* Al2SnI6 (space group R3): B3PW91 computed band gap E_g 3.23 eV
* CsUO3Br (space group P21/m), +1% uniaxial deformation along [010]: DFT (PBEsol) cell volume per atom 23.7 Å^3/atom
* PtPdV6Si4 (space group Pm): DFT (PBEsol) electronic DOS in a window of about ±0.4 eV centered on the Fermi energy 0.746 states/eV per atom
* C16H12S2 (space group P21): rVV10 (remark: doubtful) hole conductivity effective mass (directional harmonic mean) 5.599 m₀
* Sc5Ag4Zn (space group P4/mmm): hybrid DFT (HSE06) formation enthalpy -0.31 eV/atom
* C12H10Cl2HgN2O4 (space group P-1), 0.5 GPa: r²SCAN+D3(BJ) (remark: doubtful) hole conductivity effective mass (directional harmonic mean) 1.898 m₀
* CuMoFe2Pt4 (space group P4/mmm): DFT (PBEsol) electronic DOS in a window of about ±0.2 eV centered on the Fermi energy 0.649 states/eV per atom, degree of spin polarisation around E_F -13.48 %, maximum atom-resolved spin moment 2.938 Bohr magnetons
* Mn3Sn (space group P63/mmc), +3.6% shear strain between [0001] and [1-100]: hybrid DFT (HSE06) electronic DOS in a window of about ±0.2 eV centered on the Fermi energy 0.409 states/eV per atom, degree of spin polarisation around E_F -29.39 %, maximum atom-resolved spin moment 3.584 Bohr magnetons [experimental value: unstrained Mn3Sn (P63/mmc): ordered moment = 3 μB (for Mn, by neutron diffraction)]
* Hf3Ti2Se7Te3 (space group P3m1): SCAN+rVV10 formation enthalpy -1.20 eV/atom
* AgSbTe2 (silver antimony telluride) (space group Amm2): sX-LDA (remark: doubtful: it includes the strain energy of another functional's geometry) energy relative to the Cmmm phase 36.22 meV per atom
* Mn8O (space group Fm-3m): DFT (PBEsol) (remark: doubtful) cell volume per atom 10.1 Å^3/atom
* Ca3SiN3 (space group R-3): hybrid DFT (HSE06) computed band gap E_g 1.14 eV
* C10HgMn2O10 (space group P-1): optPBE-vdW hole conductivity effective mass (directional harmonic mean) 4.889 m₀
* Y3Rh2CuIn3 (space group P-62m): PET-OMAD-S (machine-learned potential) elastic stiffness c44 52.29 GPa, ν_VRH 0.326, v_L (polycrystal) 4.223 km/s, isotropic aggregate V_S 2.146 km/s, θ_D from the mean sound velocity 262.3 K
* ordered Si0.5Ge0.5 (space group P-6m2), biaxially strained by +1.5% in the (10-10) plane, cell otherwise fixed: hybrid DFT (HSE06) mean distance to the closest neighbouring atom 2.407 Å, minimum distance from Ge to its nearest neighbors 2.411 Å, longest Ge–neighbour distance in the first coordination sphere 2.508 Å
* Ca2RuCuO6 (space group R3): PBEsol+DMFT max. long-lived d moment (PM state) 1.395 Bohr magnetons, largest instantaneous d-electron local moment 2.129 Bohr magnetons, mass enhancement m*/m 2.619
* Cs4Pb2Cl4IBr3 (space group Amm2): MGGAC hole conductivity effective mass (directional harmonic mean) 0.422 m₀, median optical transition energy E_med 8.427 eV
* Rb3NbO4 (space group I-42m): hybrid DFT (HSE06) formation enthalpy -2.23 eV/atom
* In4NP2Sb (space group P3m1), P3m1 ordered phase, 30% dissimilar pairs: MACE-MPA-0 (machine-learned potential) cell volume per atom 25.8 Å^3/atom
* Li2YScTe4 (space group P2/m): DFT (LDA) hole conductivity effective mass (directional harmonic mean) 0.289 m₀, Voigt–Reuss–Hill shear modulus 26.37 GPa, Young's modulus E in the Hill approximation 65.62 GPa, ν_VRH 0.244, v_L (polycrystal) 3.802 km/s
* CaSnO3 (calcium stannate) (space group R-3): DFT (r2SCAN) electron band mass 0.38 m₀
* Ta (tantalum) (space group Im-3m): BEEF-vdW cell volume per atom 18.4 Å^3/atom [experimental value: volume = 18.01 Å³/atom (diffraction)]
* NaMoIn2F6 (space group Fm-3m): PBEsol+SOC net spin moment 0.30 Bohr magnetons per atom
* RuPt3GeSi3 (space group R3): DFT (LDA) electronic DOS in a window of about ±0.2 eV centered on the Fermi energy 0.393 states/eV per atom